[mBEEF] MoCu2Te4 [I-4], neutral vacancy on the Te sublattice (V_Te), 35-site supercell, all Δμ = 0 relative to the elemental phases (remark: doubtful: it includes the strain energy of another functional's geometry): defect formation energy = 2.36 eV
[r2SCAN] Sn2TiO4 [P42/mbc]: lattice constant a = 8.534 Å, lattice constant c = 5.922 Å [experiment: a = 8.492, c = 5.923 Å (X-ray diffraction)]
[r2SCAN+rVV10] magnesium silicide (Mg2Si) [P4/nmm], (100) face, film 4.1 angstroms in thickness (remark: doubtful: it includes the strain energy of another functional's geometry): surface energy = 0.78 J/m²
[HSE06] LuO2 [C2/m], As substituting for O (next to 1 O), 1 in 16: lattice constant a = 6.867 Å, lattice constant b = 3.605 Å, lattice constant c = 6.309 Å, mean distance from the doped site to its nearest neighbour = 1.753 Å, change in volume per atom = 6.075 %
[PET-OMat-S (machine-learned potential)] GaMn2ZrHf3Sb2 [Amm2] (remark: not the ground state): volume = 20.6 Å³ per atom
[vdW-DF2] PdSrP [Amm2]: energy of formation = -1.04 eV per atom
[HSE06] Nb2TaSiC4 [P3m1], N on the C site (N_C) (next to 3 Nb and 1 Si), 1/16 substitution: substitution energy = -1.75 eV
[r2SCAN+SOC] HfPtAl [P-62m], (10-10) surface, 18.4 Å film: density of states within about 0.2 eV of the Fermi level = 0.437 states/eV per atom
[vdW-DF-cx] BaSb2B2O7 [R32], Hf on the Sb site (Hf_Sb), 1/8 substitution (remark: doubtful: it includes the strain energy of another functional's geometry): substitution energy = -3.76 eV
[PBEsol] Pd26ZnTa9 [I4/mmm]: density of states within about 0.4 eV of the Fermi level = 0.402 states/eV per atom
[LDA] PtSi4P4 [P1]: energy of formation = -0.30 eV per atom
[HSE06] CoThSb [F-43m]: calculated widest gap near the Fermi level = 1.168 eV, calculated gap between filled and empty levels = 1.168 eV
[LDA] V4Mo [R-3m], (0001) surface, 13.0 Å film (remark: doubtful: it includes the strain energy of another functional's geometry): surface energy = 3.26 J/m²
[r2SCAN+D3(BJ)] 3R-cuprous aluminate, Bi on the Cu site (Bi_Cu), 1/13 substitution (remark: doubtful: it includes the strain energy of another functional's geometry): substitution energy = 1.79 eV
[r2SCAN+rVV10] CoAlCl6, neutral Co vacancy in a sheet, 32-atom cell: work function = 7.58 eV
[MACE-MPA-0 (machine-learned potential)] LaY2Cu [P4/mmm], (110) surface, 7.4 Å film: surface energy = 0.77 J/m²
[PET-OMAD-S (machine-learned potential)] Zr2AgIn [P4/mmm], Pd substituting for Ag, 1 in 8: substitution energy = -1.08 eV
[PBEsol] GaCuPdIr [F-43m]: density of states within about 0.4 eV of the Fermi level = 0.433 states/eV per atom
[r2SCAN] ordered Ga0.2Al0.8N [I-4], (100) face, film 13.9 angstroms in thickness: ionization potential = 5.87 eV
[PBEsol] HgAsP [R3m], (11-20) face, film 20.3 angstroms in thickness (remark: doubtful: the cells may differ in a second way, such as a distortion that only some of them made, so their differences needn't come from the stated change): surface energy = 0.58 J/m²
[SevenNet-l3i5 (machine-learned potential)] LaRuCo2 [R3m], (11-20) surface, 6.2 Å film: surface energy = 1.63 J/m²
[PBEsol] Ca2Pt3PdAl4 [P-4m2], Ir substituting for Pt (4-fold site), 1 in 12: density of states within about 0.4 eV of the Fermi level = 0.505 states/eV per atom
[PBEsol] pyrite-type GeN2, Nb on the Ge site (Nb_Ge), 1/16 substitution: calculated widest gap near the Fermi level = 0.933 eV, calculated gap between filled and empty levels = 0.228 eV
[PBEsol] InCuAu3, thin film exposing the (100) face, approximately 8 Å thick, indexed in the ordered unit cell, with Sn on the outermost In sites: density of states within about 0.2 eV of the Fermi level = 0.415 states/eV per atom